{"formula": "tin silicide (SnSi7)", "sg": "No. 215", "xc": "r2SCAN meta-GGA", "computed band gap [eV]": 0.39}
{"formula": "Li3Au3H4F2", "sg": "No. 8", "xc": "HSE06 hybrid DFT", "energy of formation [eV per atom]": -0.85}
{"formula": "Mg4CuGa", "sg": "I422", "case": "+3% biaxial strain in the (100) plane, other dimensions held", "xc": "r2SCAN meta-GGA", "density of states within about 0.2 eV of the Fermi level [states/eV per atom]": 0.345, "energy relative to the unstrained cell [meV/atom]": 11.64, "mean in-plane stress, positive in tension [GPa]": 3.130}
{"formula": "Co-Ni-Cu-Sn compound CoNi3Cu2Sn2", "sg": "No. 69", "xc": "GGA-PBEsol", "density of states within about 0.2 eV of the Fermi level [states/eV per atom]": 0.446}
{"formula": "rubidium lithium zinc selenide (RbLiZnSe2)", "sg": "No. 119", "xc": "PET-OMAD-S+D3(BJ) (machine-learned potential)", "volume [Å³ per atom]": 22.0}
{"formula": "beryllium zinc telluride (BeZnTe2)", "sg": "No. 31", "case": "uniaxial [001] strain of -1.2%", "xc": "GGA-PBEsol", "lowest optical phonon at the zone centre (negative if imaginary) [cm⁻¹]": 52.12, "mean electronic relative permittivity": 8.264, "long-wavelength refractive index (mean over directions)": 2.875}
{"formula": "Sr2TeI2", "sg": "R-3m", "xc": "RPA@r2SCAN", "energy of formation [eV per atom]": -2.08}
{"formula": "hafnium molybdenum titanium nitride (HfMoTi2N4)", "sg": "No. 47", "xc": "GGA-PBEsol", "remark": "without LO-TO splitting", "top optical phonon [cm⁻¹]": 638}
{"formula": "ditantalum silicide (Ta2Si)", "sg": "No. 164", "case": "(10-10) biaxial strain, ε = -1%", "xc": "GGA-PBEsol", "density of states within about 0.2 eV of the Fermi level [states/eV per atom]": 0.419, "mean Fermi velocity [10⁵ m/s]": 5.149, "energy relative to the unstrained cell [meV/atom]": 1.145, "mean in-plane stress, positive in tension [GPa]": -1.263}
{"formula": "CsKTlTaSe4", "sg": "No. 23", "xc": "GGA-PBEsol", "mean electron mass [electron masses]": 0.96}
{"formula": "CoCuSn2", "sg": "I-4m2", "xc": "HSE06 hybrid DFT", "remark": "doubtful: the run may have ended in a false, metastable or unconverged electronic or spin state", "net moment [μB per atom]": 0.48}
{"formula": "niobium lead carbide (Nb2PbC)", "sg": "No. 194", "xc": "vdW-DF2", "density of states within about 0.2 eV of the Fermi level [states/eV per atom]": 0.469}
{"formula": "Y-Ir-Zn-Al compound Y3IrZn2Al3", "sg": "No. 189", "xc": "PET-OMat-S (machine-learned potential)", "elastic constant C44 [GPa]": 57.25, "Poisson's ratio (Hill average)": 0.292, "longitudinal speed of sound in a polycrystal [km/s]": 4.655, "transverse speed of sound in a polycrystal [km/s]": 2.523, "elastic Debye temperature [K]": 308.1}
{"formula": "Pt4Ge", "sg": "Cmmm", "xc": "GGA-PBEsol", "volume [Å³ per atom]": 15.9}
{"formula": "SrNi2Ge", "sg": "P63/mmc", "xc": "DFT-LDA", "volume [Å³ per atom]": 18.1}
{"formula": "Sc2GeO", "sg": "No. 194", "xc": "MACE-MPA-0 (machine-learned potential)", "bulk modulus [GPa]": 121}
{"formula": "magnesium mercury oxide (Mg5HgO6)", "sg": "No. 187", "xc": "mBJ", "hole mass (harmonic mean over directions) [m_e]": 0.554, "median energy of the optical transitions [eV]": 9.616}
{"formula": "SrYZn2Si2", "sg": "P-3m1", "xc": "GGA-PBEsol", "lowest optical phonon at the zone centre (negative if imaginary) [cm⁻¹]": 100.3, "resistivity from phonons at 300 K (in the basal plane) [μΩ cm]": 31.61, "resistivity from phonons at 300 K (along c) [μΩ cm]": 205.9, "electron-phonon coupling constant λ": 0.323, "electrons' mean free path at 300 K [nm]": 5.185}
{"formula": "InN", "sg": "F-43m", "case": "-0.8% biaxial strain in the (001) plane", "xc": "SCAN0", "computed smallest direct gap [eV]": 1.422, "expt.": "unstrained InN (zincblende, F-43m): band gap 0.61 eV (direct)"}
{"formula": "ruthenium copper silicide (Ru3CuSi2)", "sg": "No. 123", "xc": "PET-MAD-S 1.6 (machine-learned potential)", "elastic constant C44 [GPa]": 115.3, "Poisson's ratio (Hill average)": 0.291, "longitudinal speed of sound in a polycrystal [km/s]": 6.205, "transverse speed of sound in a polycrystal [km/s]": 3.368, "elastic Debye temperature [K]": 481.9}
{"formula": "BeCdGe2As4", "sg": "No. 121", "xc": "GGA-PBEsol", "remark": "without LO-TO splitting", "top optical phonon [cm⁻¹]": 514}
{"formula": "kesterite-type CZTS", "xc": "vdW-DF-cx", "computed band gap [eV]": 0.18}
{"formula": "Ru2RhNiAl4", "sg": "Pmm2", "case": "-1% uniaxial strain along [100]", "xc": "vdW-DF2", "density of states within about 0.2 eV of the Fermi level [states/eV per atom]": 0.243, "energy relative to the unstrained cell [meV/atom]": 1.072, "uniaxial stress, positive in tension [GPa]": -2.271}
{"formula": "2H-tungsten diselenide", "case": "P = 4.5 GPa", "xc": "HSE06+D3(BJ)", "computed band gap [eV]": 1.21, "expt.": "WSe2 (layered bulk crystal, P63/mmc) at ambient pressure: band gap 1.32 eV (scanning tunnelling spectroscopy)"}